Mo3Re2S10 [Cm], 2D slab, 2 layers by HSE06+D3(BJ) -> calculated smallest direct gap 0.673 eV
SnZrS3(010) slab [Pnma], 7.4 Å film by HISS -> calculated smallest direct gap 2.616 eV [experiment: bulk SnZrS3 (Pnma): band gap = 1.16 eV (powder, optical measurement)]
ordered ZnSe0.5Te0.5(010) slab [Cm], 6.2 Å film by DFT-PBEsol -> calculated smallest direct gap 1.887 eV [experiment: bulk ZnSe0.5Te0.5 (alloy, F-43m): band gap = 2.3 eV]
UBi2O6 [P-3m1], (11-20) surface, 3.9 Å film by DFT-r2SCAN -> calculated smallest direct gap 2.356 eV
Al2Si2O7(010) slab [C2/m], 12.2 Å film by vdW-DF3-opt2 -> calculated smallest direct gap 4.678 eV
InGaPSb(100) slab [Pmm2], 10.5 Å film by sX-LDA -> calculated smallest direct gap 0.757 eV
InAl2N3(100) slab [Imm2], 9.6 Å film by TPSS -> calculated smallest direct gap 1.677 eV
Pb4SnSe2Te3 [I4mm], (100) surface, 4.4 Å film by WC -> calculated smallest direct gap 1.321 eV
Al2BAs3(010) slab [Imm2], 11.4 Å film by DFT-HSE06 -> calculated smallest direct gap 1.557 eV
Pb2CdSeTe2(11-20) slab [P3m1], 4.4 Å film by DFT-HSE06 -> calculated smallest direct gap 2.041 eV
SrCuAs(11-20) slab [P-6m2], 10.4 Å film by DFT-HSE06 -> calculated smallest direct gap 0.751 eV
orthorhombic SnSe [Pnma], 2D slab, 2 layers by DFT-HSE06 -> calculated smallest direct gap 1.712 eV [experiment: bulk SnSe (orthorhombic (GeS-type, Pnma)): smallest direct gap = 1.07 eV (single crystal, 20 K, photoreflectance)]
PtSSe [R-3m] by r2SCAN+D3(BJ) -> calculated smallest direct gap 0.953 eV
SiTe [C2] by vdW-DF-cx -> calculated smallest direct gap 0.441 eV
Pb3S2Se [C2/c] by sX-LDA -> calculated smallest direct gap 0.536 eV
NaAuSe2 [P21/c] by DFT-HSE06 -> calculated smallest direct gap 1.830 eV